Calculated properties

monoclinic ordered Mg$_{0.375}$Zn$_{0.625}$S (Pm, monoclinic) by LDA => electron effective mass m* 0.19 m_e
Sc2Ge2Te5 (P-3m1) by LDA => V/N 27.1 Å^3/atom
trigonal MoWCO (P3m1, trigonal) by PET-OMAD-S (machine-learned potential) => single-crystal elastic constant C11 265.0 GPa, single-crystal elastic constant C12 187.8 GPa, single-crystal elastic constant C13 248.6 GPa, single-crystal elastic constant C33 486.5 GPa, single-crystal elastic constant C44 -36.74 GPa
orthorhombic Al$_{3}$P$_{2}$As (Imm2, orthorhombic) by PET-OMat-S (machine-learned potential) => lowest zone-centre optic mode frequency (negative when imaginary) 109.0 1/cm
hexagonal Sc$_{2}$GaAlO$_{6}$ (P$\bar{6}$m2, hexagonal), at 16 gigapascals by GW (G₀W₀@PBE) => theoretical minimum direct band gap 6.126 eV
monoclinic PtMoSe$_{4}$ (P2/m, monoclinic) by vdW-DF2 => enthalpy of formation -0.26 eV atom⁻¹
La4Ti2VO12 (P-1) by PBE+U => a-axis lattice constant 5.586 angstrom, lattice constant b 5.600 angstrom, c-axis lattice parameter 9.339 angstrom
orthorhombic Zn$_{4}$SSe$_{2}$Te (Pmm2, orthorhombic), uniaxially strained by +2% along [100], zero transverse strain by PBE => electron effective mass m* 0.11 m_e
boron arsenide (BAs), freestanding sheet by PBEsol+D3(BJ) => E$_{vac}$ − E$_{VBM}$ 4.96 eV
palladium (Pd) by PW91 => V/N 15.3 Å^3/atom [experimental value: volume = 14.71 Å³/atom (diffraction)]
rhombohedral BTO, uniaxial strain ∥ [0001]: -0.5% by vdW-DF-cx => V/N 12.8 Å^3/atom [experimental value: unstrained BaTiO3 (R3m): volume = 12.83 Å³/atom (diffraction)]
orthorhombic ordered Ge$_{0.125}$Si$_{0.875}$ (Amm2, orthorhombic), uniaxially strained by +1% along [001], zero transverse strain by CHGNet 0.3.0 (machine-learned potential) => strain energy per atom 0.615 meV/atom, uniaxial stress (+ tensile, − compressive) 0.915 GPa
hexagonal barium zirconium silicate (BaZrSi$_{3}$O$_{9}$) (P$\bar{6}$c2, hexagonal), biaxially strained by -4.5% in the (0001) plane, cell otherwise fixed by HSE06 => theoretical minimum direct band gap 7.048 eV
K2Br3 (R-3c) by PBE (remark: doubtful: it relaxed to a cell whose proportions differ from the given one's by over 8%) => theoretical electronic band gap 0.00 eV
hexagonal AlBP$_{2}$ (P$\bar{6}$m2, hexagonal), at 4.5 gigapascals by PBE+D3(BJ) => D(E) averaged from about 0.4 eV below to about 0.4 eV above E$_{F}$ 0.288 states/eV per atom
PbGe2SiTe5 (Cm) by GLLB-SC => theoretical minimum direct band gap 0.486 eV
HfZrTiSe$_{6}$, freestanding sheet, in-plane strain: -1.2%, biaxial by vdW-DF-cx (remark: doubtful) => D(E) averaged from about 0.2 eV below to about 0.2 eV above E$_{F}$ 0.146 states/eV per atom
hexagonal MoSiC$_{2}$ (P6$_{3}$mc, hexagonal), P3m1 ordering, 50% unlike pairs by PBE => D(E) averaged from about 0.4 eV below to about 0.4 eV above E$_{F}$ 0.510 states/eV per atom, energy relative to the P3m1 ordering with 25% unlike pairs 122.8 meV/atom
trigonal In$_{5}$GaPAs$_{5}$ (P3m1, trigonal), +0.75% biaxial strain parallel to (0001) by PBEsol => V/N 27.1 Å^3/atom
Ga₂AlBi₃ (P6₃mc) by PET-OMat-S (machine-learned potential) => enthalpy of formation 0.07 eV atom⁻¹
monoclinic Pt$_{7}$Ni (P2/m, monoclinic), +2% biaxial strain parallel to (001) by PBEsol => distance from Ni to its farthest first-shell neighbor 2.799 angstrom, lattice strain Δd/d$_{0}$ of the (001) planes -2.028 %
trigonal PbCdS$_{2}$ (P3m1, trigonal), at 3 gigapascals by PBE0@PBE => theoretical minimum direct band gap 3.167 eV
orthorhombic stannic oxide (SnO$_{2}$) (C222$_{1}$, orthorhombic) by HSE06 => theoretical electronic band gap 3.91 eV [experimental value: SnO2 (rutile, P42/mnm): band gap = 3.8 eV (powder, UV-vis-NIR diffuse reflectance)]
L12-ordered AuNi$_{3}$ by MACE-MPA-0 (machine-learned potential) => bulk modulus 173 GPa